Simulation summary

| formula | space group | case | theory | remark | atomic volume [Å3/atom] | expt. |
|---|---|---|---|---|---|---|
| orthorhombic ordered Ge1.5Si1.5C | Pmm2 | P = 3 GPa | SevenNet-0 (machine-learned potential) | doubtful: it relaxed to a cell whose proportions differ from the given one's by over 8% | 15.4 | - |
| CaAu2P | Cm | - | r²SCAN | - | 21.7 | - |
| orthorhombic AlCaSiZn2 | Imm2 | - | HSEsol | - | 18.1 | - |
| tetragonal Ni2Si2Zr | I4/mmm | -1.5% (110) biaxial strain | r²SCAN+rVV10 | - | 13.3 | unstrained Ni2Si2Zr (I4/mmm): volume = 13.61 Å³/atom (diffraction) |
| tetragonal Be2GeP4Sn | I-4 | -0.5% (001) biaxial strain | HSE | - | 18.4 | - |
| D03-ordered triiron aluminide | - | -1% (001) biaxial strain | HSE | - | 12.9 | - |
| rhombohedral As2CsCu3K2 | R-3m | P = 2 GPa | PBEsol+D3 | - | 22.7 | - |
| orthorhombic Al3Ru4Si | Pmmm | - | GGA-PBEsol | - | 12.9 | - |